Computed values

Q: What does r²SCAN give for Ti7W5 [Cmmm] (+1.5% biaxial strain in the (001) plane)?
A: The DOS within ~0.4 eV of EF is 1.337 states/eV per atom, the E_strain is 4.842 meV atom⁻¹ and the average in-plane stress (σxx + σyy)/2 (tensile > 0) is 3.342 GPa.

Q: What does r2SCAN-L give for Cu₂GaMn [Fm3̄m, cubic] (Fm-3m starting geometry)?
A: The ΔEf is -0.09 eV atom⁻¹.

Task: estimate the HSE result for Sc3Cu2Li [P4/mmm] (on the lattice of Sc3Cu2Zn).
Answer: DOS within ~0.2 eV of EF 0.573 states/eV per atom, G_VRH 31.48 GPa, Young's modulus (Voigt–Reuss–Hill average) 81.97 GPa, elastic modulus C11 113.0 GPa, elastic modulus C12 61.62 GPa and elastic modulus C13 51.86 GPa

Task: estimate the LDA result for C11b niobium disilicide.
Answer: DOS within ~0.2 eV of EF 0.315 states/eV per atom, average Fermi velocity 6.768 10⁵ m/s and relative energy vs. the P6422 polymorph 108.4 meV atom⁻¹

Task: estimate the LDA result for HfSe₃TeTi [Cm, monoclinic].
Answer: theoretical band gap 0.00 eV

Q: What does PET-OMat-S (machine-learned potential) give for wurtzite InP [P63mc] (-0.8% biaxial strain in the (10-10) plane)?
A: The E_strain is 1.176 meV atom⁻¹ and the average in-plane stress (σxx + σyy)/2 (tensile > 0) is -0.916 GPa.

Task: estimate the r²SCAN result for GaIn₄N₅ [I4̄, tetragonal] (+2.4% (001) biaxial strain).
Answer: E_strain 7.869 meV atom⁻¹ and average in-plane stress (σxx + σyy)/2 (tensile > 0) 3.478 GPa

Q: What does GGA-PBEsol give for CMn₂ [Pnnm, orthorhombic] (+1.6% [010] uniaxial strain, lateral dimensions fixed)?
A: The E_strain is 1.777 meV atom⁻¹ and the uniaxial stress (tension positive) is 4.233 GPa.

Q: What does HSE give for A15 Cr₃Rh (+0.5% (001) biaxial strain)?
A: The V/N is 12.0 Å^3/atom.

Task: estimate the HSE result for copper indium telluride [Pmn2₁, orthorhombic] (+1.5% (001) biaxial strain).
Answer: V/N 31.0 Å^3/atom
In experiments on unstrained CuInTe2 (I-42d), the volume is 29.33 Å³/atom (diffraction).

Task: estimate the HSE result for triuranium octaoxide [P3̄1m, trigonal] (remark: doubtful).
Answer: DOS within ~0.4 eV of EF 0.223 states/eV per atom and electron spin polarization in an energy window around EF 100 %

Q: What does GGA-PBEsol give for AlB₄Mn₂W [Pmmm, orthorhombic] (remark: without LO-TO splitting)?
A: The ω_max(Γ) is 896 cm-1.

Q: What does GGA-PBEsol give for F₄O₂Rb₂Te [I4/m, tetragonal] (-2.25% strain applied along the [100] axis)?
A: The optical reflectivity at a wavelength of 589 nm is 5.628 %, the refractive index n (λ = 589 nm) is 1.622, the imaginary part of the refractive index at 589 nm is 0.000 and the refractive index n (λ = 193 nm) is 1.504.

Task: estimate the r²SCAN result for ScAg2O4 [I41/a].
Answer: V/N 11.6 Å^3/atom

Q: What does r²SCAN give for C₅MoSi₂Ta₂ [P3m1, trigonal] (P3m1 ordering, 21% unlike pairs)?
A: The ΔEf is 0.04 eV atom⁻¹.

Q: What does r²SCAN give for Nb6WFe [Amm2]?
A: The V/N is 16.7 Å^3/atom.

Q: What does B1WC give for Cs2PbTe2 [Ibam] (+2.4% biaxial strain in the (001) plane)?
A: The theoretical Eg^dir is 2.289 eV.

Q: What does BLYP give for HfSiZr [I4/mmm, tetragonal]?
A: The DOS within ~0.2 eV of EF is 0.636 states/eV per atom.

Q: What does HSE give for AuCoGeMn [F4̄3m, cubic]?
A: The net magnetic moment μ is 1.62 Bohr magnetons per atom.

Task: estimate the r2SCAN+D3(BJ)-ATM result for C₉H₇N₅ [P1̄, triclinic] (at a pressure of 4.5 GPa) (remark: doubtful).
Answer: hole effective mass (harmonic mean over directions) 2.687 m₀

Task: estimate the r2SCAN-L result for BPd₆Sc₂ [Fm3̄m, cubic].
Answer: V/N 15.2 Å^3/atom

Q: What does PET-MAD-S 1.6 (machine-learned potential) give for TiAgZn6 [P4/mmm]?
A: The compression modulus is 94 GPa.

Q: What does rev-vdW-DF2 give for CdMnS₂ [P4̄m2, tetragonal] (at the lattice parameters of MnCoS₂)?
A: The DOS within ~0.2 eV of EF is 0.765 states/eV per atom, the average Fermi velocity is 2.429 10⁵ m/s, the electron spin polarization in an energy window around EF is -19.32 % and the largest local magnetic moment (spin contribution) is 3.543 μ_B.

Q: What does GGA-PBEsol give for Cr₂N₄TaTi [Cm, monoclinic]?
A: The V/N is 9.2 Å^3/atom.

Task: estimate the PET-OMat-S (machine-learned potential) result for Al₃Pt₂ [P3̄m1, trigonal] (remark: without LO-TO splitting).
Answer: ω_max(Γ) 343 cm-1

Q: What does GGA-PBEsol give for V3Ru4Zn [R-3m]?
A: The DOS within ~0.2 eV of EF is 0.590 states/eV per atom, the G_VRH is 115.8 GPa, the Young's modulus (Voigt–Reuss–Hill average) is 303.3 GPa, the elastic modulus C11 is 421.2 GPa, the elastic modulus C12 is 187.2 GPa and the elastic modulus C13 is 187.8 GPa.

Q: What does r²SCAN give for full-Heusler Co₂GeMn (+2% (111) biaxial strain)?
A: The V/N is 11.8 Å^3/atom.

Task: estimate the r2SCAN+rVV10 result for K₂NbO₆Ta [Imm2, orthorhombic].
Answer: electron band mass 0.48 m₀

Task: estimate the r²SCAN result for Si4Ge3Sn [Pmm2].
Answer: longest Sn bond length in the first coordination shell 2.572 Å

Task: estimate the HSE result for barium disilicide [P4₃32, cubic] (+1.2% (001) biaxial strain).
Answer: V/N 25.6 Å^3/atom
In the lab, unstrained BaSi2 (P-3m1) shows a volume of 25.20 Å³/atom (diffraction).

Q: What does GGA-PBEsol give for Ti3Co2PtSi3 [Cm] (+1% uniaxial strain along [001])?
A: The DOS within ~0.2 eV of EF is 0.703 states/eV per atom, the E_strain is 0.686 meV atom⁻¹ and the uniaxial stress (tension positive) is 1.670 GPa.

Task: estimate the rMS-RPBEl result for Co₄Cr [I4/m, tetragonal] (remark: doubtful).
Answer: DOS within ~0.2 eV of EF 0.848 states/eV per atom, electron spin polarization in an energy window around EF -59.71 % and largest local magnetic moment (spin contribution) 1.550 μ_B